compound	symmetry	system	measured	theory	remark	result
ZrSi2O6	C222, #21	+1% uniaxial strain along [100]	-	optB88-vdW	doubtful	hole effective mass (harmonic mean over directions) 2.401 m0
CdI2-type MgI2	P-3m1, #164	-	volume 34.18 Å³/atom (150 K, diffraction)	LDA	-	volume 32 A^3/atom
YScGaN3	P3m1, #156	-	-	PET-OMAD-S (machine-learned potential)	-	lowest optical phonon frequency at Γ (imaginary shown as negative) 94.09 cm^-1
alpha-Ti	-	+0.75% uniaxial strain along [0001]	-	PBE	-	lowest optical phonon frequency at Γ (imaginary shown as negative) 130.6 cm^-1
hexagonal Na3Bi	P63/mmc	-	-	PET-OMat-S (machine-learned potential)	-	lowest optical phonon frequency at Γ (imaginary shown as negative) 30.34 cm^-1
B3P2As	Imm2, #44	-	-	GFN1-xTB (tight binding)	-	lowest optical phonon frequency at Γ (imaginary shown as negative) 201.3 cm^-1
NdLaBr4	-	2D slab, +1.5% biaxial strain in its plane	-	PBEsol	-	mean nearest-neighbour distance 3.124 Å; thickness between the outermost atoms 3.393 Å; shortest Br nearest-neighbour distance 3.123 Å; first-shell Br bond distance (max.) 3.731 Å
Pb3CdSn2S6	Cmmm, #65	-	-	MACE-MPA-0 (machine-learned potential)	-	formation energy per atom -0.5 eV atom⁻¹
TaV2MoCN3	P3m1, #156	-2.4% biaxial strain in the (0001) plane	-	MACE-MPA-0 (machine-learned potential)	-	E(ε) − E(0) 22.93 meV/atom; average in-plane stress (tensile positive) -16.21 GPa
W3MoSe6Te2	Pmm2, #25	+5.4% shear strain between [010] and [001]	-	PBE+D3(BJ)	-	electron band mass 0.71 m0
α-LiGaO2	R-3m	-1.2% uniaxial strain along [11-20]	-	MACE-MPA-0+D3(BJ) (machine-learned potential)	-	E(ε) − E(0) 1.169 meV/atom; uniaxial stress (+ tensile, − compressive) -3.610 GPa
CdHgS2	R3m, #160	-	-	revPBE+D3	-	calculated Eg (direct) 0.513 eV
SnGeSe4	P2/m, #10	+2% uniaxial strain along [001]	-	LDA	-	E(ε) − E(0) 2.610 meV/atom; uniaxial stress (+ tensile, − compressive) 1.709 GPa
MoTe2	-	2D slab	-	PBE	-	conduction band minimum below the vacuum level 3.9 eV
Fe	I4/mmm, #139	-	Fe (Im-3m): volume 11.73 Å³/atom (diffraction)	EAM (force field)	doubtful	volume 12 A^3/atom
B2 CoSi	-	+1.2% biaxial strain in the (111) plane	unstrained CoSi (cubic, P213): density 6.6 g/cm³	PBE	-	unit-cell parameter a 2.796 Å; ρ_calc 6.615 g/cm³; mean nearest-neighbour distance 2.383 Å; shortest Si nearest-neighbour distance 2.383 Å; first-shell Si bond distance (max.) 2.434 Å; strain along the (111) plane normal -1.177 %
HfZr3O8	I-42m, #121	-	-	HSE06@PBE	-	calculated Eg (direct) 6.253 eV
Ba2ZrSnO6	P4/mmm	-1% uniaxial strain along [001]	-	rigid-ion Morse (force field)	-	E(ε) − E(0) 1.298 meV/atom; uniaxial stress (+ tensile, − compressive) -2.917 GPa
ZrWO5	I4mm, #107	at 10 GPa	-	PBE0@PBE	-	calculated Eg (direct) 4.237 eV
TiTaRu2	P4/mmm, #123	-	-	LAK	doubtful: it includes the strain energy of another functional's geometry	formation energy per atom -0.6 eV atom⁻¹
AgMnZrO4	Imma, #74	-	-	PBE+U	-	maximum local spin moment 3.930 μ_B
MgZnO2	R-3m	+2.25% biaxial strain in the (0001) plane	-	LDA (VWN)	-	electron band mass 0.25 m0
Al4P2AsSb	Cm, #8	+3% uniaxial strain along [010]	-	PBE	-	electron band mass 0.36 m0
Ni4Si3Ge	Pm, #6	-3.6% biaxial strain in the (010) plane	-	PBEsol	-	unit-cell parameter a 4.994 Å; unit cell dimension b 3.518 Å; c lattice constant 5.383 Å; ρ_calc 6.875 g/cm³; mean nearest-neighbour distance 2.268 Å; shortest Ge nearest-neighbour distance 2.311 Å
Zn5S3Se2	R3m, #160	at 1 GPa	-	PBEsol	-	change in cell volume -1.315 %
rock-salt PbSe	Fm-3m, #225	-2% biaxial strain in the (001) plane	-	PBE+rVV10L	-	E(ε) − E(0) 11.08 meV/atom; average in-plane stress (tensile positive) -3.128 GPa
elpasolite Cs2KInF6	-	-	-	LDA	-	electron band mass 0.67 m0
C	Ia-3	-	-	PBEsol	-	lowest optical phonon frequency at Γ (imaginary shown as negative) 758.5 cm^-1
MoS2	-	2D slab, on the lattice of MoSe2	-	r²SCAN	-	ionization energy 5.8 eV
NbMo3S8	Pmm2	+1.5% shear strain between [100] and [001]	-	r2SCAN+D3(BJ)	-	mean nearest-neighbour distance 2.405 Å; shortest Mo nearest-neighbour distance 2.403 Å; first-shell Mo bond distance (max.) 2.416 Å
LiGaAsCl	I212121, #24	at 3 GPa	-	PET-MAD-S 1.6 (machine-learned potential)	-	volume 21 A^3/atom
ZrTiSi4	F222, #22	-	-	PBE	-	unit-cell parameter a 4.967 Å; unit cell dimension b 8.493 Å; c lattice constant 8.811 Å; ρ_calc 4.493 g/cm³; mean nearest-neighbour distance 2.609 Å; shortest Zr nearest-neighbour distance 2.651 Å